When neodymium aluminum oxide [Imma, no. 74] is calculated with DD-r²SCANH (remark: 4f levels left out), the bandgap difference (lowest direct − fundamental, DD-r2SCANH) is 0.05 eV.

When the (0001) surface of α-Zr [P63/mmc] is calculated with r²SCAN, the surface energy is 1.76 J/m². When Zr (α (hcp), P63/mmc) is measured, the mean surface energy is 1.9 J/m².

When Sr2ThIr8PbGe6Si2 [P4/mmm, no. 123] is calculated with r²SCAN, the modulus of elasticity in shear is 76 GPa and the modulus of elasticity in tension is 190 GPa.

When pyrochlore Lu2V2O7 [Fd-3m] is calculated with r²SCANh, the volume per atom is 11.0 A^3/atom.

When the (101) facet of Li8Ca [I4/mmm, no. 139] is calculated with r²SCAN, the vacuum work function is 2.89 eV.

When BaSi5PN9 [Cm, no. 8] is calculated with HSE06, the calculated E_g^dir is 5.50 eV and the bandgap calculated with spin–orbit coupling (SOC) is 5.25 eV.

When the (001) facet of Lu3Ru2In [Cmcm, no. 63] is calculated with r²SCAN+rVV10, the surface energy is 1.69 J/m².

We ran r²SCAN on Sr10PbBi4HfO24 [P-1, no. 2] and found that its ΔH_f is -2.35 eV per atom.

When Tl2LaP2S7 [C2/m, no. 12] is calculated with HSE06, the calculated band gap is 3.06 eV.

When Cu2CdSiSe4 [P-42m, no. 111] is calculated with HSE06, the calculated band gap is 1.20 eV.

We ran an estimate of Ce³⁺'s light (PBEsol ΔSCF and a learned potential's force constants) on NaLaSiO4 [Pnma, no. 62] and found that its predicted Stokes shift ΔS of the Ce³⁺ activator is 0.35 eV and its estimated FWHM of each of the two Ce³⁺ emission bands at 300 K is 251 meV.

We ran r²SCAN+U on CaPbFeAlO5 [P2_12_12_1, no. 19] and found that its site magnetic moment (max.) is 3.91 Bohr magnetons, its volume magnetization μ_0M is 0.00 T and its magnetic energy difference ΔE = E_other − E_FM (lowest-energy other order) is -191 meV per magnetic atom.